First-principles data

tetragonal HfSrO3, +3% biaxial strain in the (001) plane; optB88-vdW; calculated lowest direct bandgap 4.043 eV; vs measured: HfSrO3 (Pnma): band gap = 6.1 eV (film, spectroscopic ellipsometry)
AuSrAs [P63/mmc, #194]; r2SCANh; calculated E_gap 0.21 eV
Fe2MnSi3 [Cmmm, #65]; HSE03 (remark: doubtful); average volume per atom 14.0 Å3/atom
Fe7Mn [Fm-3m, #225]; WC; net magnetic moment μ 2.72 μB per atom
stannite ZnCu2SiTe4 [I-42m, #121], -1.5% uniaxial strain along [110]; PET-OMAD-S (machine-learned potential) (remark: without LO-TO splitting); highest-frequency Γ mode without LO–TO splitting 346 cm^-1
ordered In0.6Al0.4As0.2Sb0.8 [R3m, #160], -1.5% biaxial strain in the (0001) plane; r2SCAN; calculated E_gap 0.00 eV
VTi3CN [Imm2, #44]; HSE06; E_f -1.02 eV atom⁻¹
CaPdGa2Sn [I4mm]; PBEsol; minimum optical phonon frequency ω_min at the Γ point (imaginary modes negative) 74.15 cm^-1
ordered Si0.75Ge0.25O2 [P2, #3]; PBEsol; ε(0) 12.0
W3ZrGe2 [I4mm, #107]; PET-MAD-S 1.6 (machine-learned potential) (remark: doubtful: it relaxed to a cell whose proportions differ from the given one's by over 8%); E_f 0.01 eV atom⁻¹
LiInS2 [P-3m1]; PBEsol (remark: doubtful); m_h* (harmonic average over directions) 0.590 m₀
AlScSi2O7 [C2, #5]; PBE0; calculated E_gap 7.36 eV